DFT results

| Compound | Space group | System | Functional | Remark | Result | experiment |
|---|---|---|---|---|---|---|
| Pb3Ge5 | P3m1 | - | PET-MAD-S 1.6 (machine-learned potential) | without LO-TO splitting | highest phonon wavenumber at q = 0 (without LO–TO splitting) 260 cm⁻¹ | - |
| trigonal ordered Ga0.25Al0.75N | P3m1, trigonal | -0.8% uniaxial deformation along [0001] | LDA | - | atomic volume 10.4 Å^3/atom | - |
| monoclinic As1 Cl1 F4 Sn4 | Cm, monoclinic | under biaxial strain of +3% in the (010) plane, other dimensions fixed | rev-vdW-DF2 | - | mean nearest-neighbor separation 2.328 angstrom; min. Sn–1NN distance 2.126 angstrom; maximum first-shell bond length around tin 2.971 angstrom | - |
| orthorhombic Ba4 O15 Sr1 Zr5 | Cmmm, orthorhombic | - | MACE-MPA-0 (machine-learned potential) | - | atomic volume 15.3 Å^3/atom | - |
| As1 Cl1 V1 | - | nanosheet, lattice parameters set to VAsBr values | GGA-PBEsol | - | magnetic moment per atom 0.33 Bohr magnetons per atom | - |
| B2 NaCl | - | - | GGA-PBE | - | atomic volume 21.5 Å^3/atom | NaCl (Fm-3m): volume 22.19 Å³/atom (diffraction) |
| FeCoNi2 | F-43m | - | GGA-PBEsol | - | density of states within about 0.2 eV of the Fermi energy 1.063 states/eV per atom; average vF 2.346 10⁵ m/s; degree of spin polarisation around EF -69.96 %; max. atomic spin moment ms 2.663 μ_B | - |
| Ga4As3P | Cm | -3% biaxial strain in the (001) plane | GW (G0W0 from PBE) | - | calculated electronic band gap 1.42 eV | Ga4As3P (alloy, F-43m): band gap 1.72 eV (film, photoluminescence) |
| trigonal ordered CdS0.5Se0.5 | P3m1, trigonal | - | LDA | - | calculated electronic band gap 0.53 eV | - |
| CoPt2Ni2Si4 | P3m1 | - | GGA-PBE | - | a-axis lattice constant 3.941 angstrom; cell parameter along the c axis 9.622 angstrom; ρ 8.710 g/cm³; mean nearest-neighbor separation 2.310 angstrom; min. Si–1NN distance 2.204 angstrom; maximum first-shell bond length around silicon 2.667 angstrom | - |
| monoclinic Al5 Ga1 Sb6 | Cm, monoclinic | - | GGA-PBEsol | - | atomic volume 29.2 Å^3/atom | - |
| SrCaCd4Bi4 | P2/m | - | GGA-PBEsol | - | atomic volume 30.7 Å^3/atom | - |
| tetragonal Lu1 O4 Ta1 | P-4m2, tetragonal | - | PET-OMat-S (machine-learned potential) | - | atomic volume 11.2 Å^3/atom | Lu1 O4 Ta1 (P2/c): volume 11.92 Å³/atom (diffraction) |
| ZrGeO4 | Pmmm | - | rigid-ion Morse (force field) | - | K0 270 GPa | ZrGeO4 (I41/a): bulk modulus 238 GPa |
| orthorhombic Cd1 Hg2 S3 | C222, orthorhombic | - | Stillinger-Weber (force field) | - | lowest optical phonon frequency at Γ (imaginary shown as negative) 69.80 cm⁻¹ | - |
| tetragonal Nb1 O6 Sr2 Ti1 | P4/mmm, tetragonal | (100) biaxial strain, ε = +2.4% | GGA-PBEsol | - | atomic volume 12.8 Å^3/atom | - |
| monoclinic B4 Re1 Tc1 | C2/m, monoclinic | (001) biaxial strain, ε = -1.5% | GGA-PBE | - | density of states within about 0.4 eV of the Fermi energy 0.210 states/eV per atom | - |
| trigonal C4 Hf3 V3 | P3m1, trigonal | - | MACE-MPA-0 (machine-learned potential) | without LO-TO splitting | highest phonon wavenumber at q = 0 (without LO–TO splitting) 588 cm⁻¹ | - |
| In2 O4 Zn1 | - | nanosheet | GGA-PBE | - | calculated electronic band gap 0.00 eV | - |
| tetragonal Ag1 Ni1 Si4 | P4/mmm, tetragonal | under biaxial strain of -3% in the (001) plane, other dimensions fixed | GGA-PBEsol | - | density of states within about 0.2 eV of the Fermi energy 0.342 states/eV per atom; average of the two in-plane principal stresses (tension taken as positive) -8.523 GPa | - |
| A15 Cr3Si | - | (111) biaxial strain, ε = -2.4% | GGA-PBE | - | atomic volume 11.2 Å^3/atom | unstrained Cr3Si (Pm-3n): volume 11.81 Å³/atom (diffraction) |
| cubic Cu1 Ni3 | Pm-3m, cubic | - | LDA (VWN) | doubtful | magnetic moment per atom 0.33 Bohr magnetons per atom | - |
| VMn2Al | Pm-3m | - | GGA-PBE | doubtful | atomic volume 12.3 Å^3/atom | - |
| rhombohedral BiFeO3 | R3c, rhombohedral | - | WC | - | max. atomic spin moment ms 3.642 μ_B | ordered moment 4.11 μB (rhombohedrally distorted perovskite, single crystal, for Fe) |
| Co2Ni2Ag | R-3m | - | GGA-PBE | - | magnetic moment per atom 0.91 Bohr magnetons per atom | - |
| trigonal As6 B3 Ga2 Sc1 | P3m1, trigonal | - | GGA-PBE | - | formation enthalpy -0.01 eV atom⁻¹ | - |
| rhombohedral As1 Br1 Mo1 | R3m, rhombohedral | - | LDA | - | atomic volume 19.3 Å^3/atom | - |
| orthorhombic Ta1 W2 | Fmmm, orthorhombic | - | r2SCAN+SOC | - | density of states within about 0.2 eV of the Fermi energy 0.434 states/eV per atom; average vF 7.276 10⁵ m/s | - |
| Ruddlesden-Popper Sr2ZrO4 | I4/mmm, tetragonal | (001) biaxial strain, ε = -3% | HSE06@PBE | - | calculated smallest direct gap 5.596 eV | - |
| rock-salt MgO | - | under biaxial strain of +2.4% in the (001) plane, other dimensions fixed | GW (G0W0 from PBE) | - | calculated electronic band gap 6.62 eV | unstrained MgO (rock-salt, Fm-3m): band gap 7.8 eV (approximate) |
| trigonal As2 In6 P3 Sb1 | P3m1, trigonal | (0001) biaxial strain, ε = -0.5% | GGA-PBEsol | - | perpendicular strain ε⊥ along the (0001) normal 0.305 % | - |
| LiNO3 | R-3c | - | r²SCAN | - | atomic volume 9.3 Å^3/atom | - |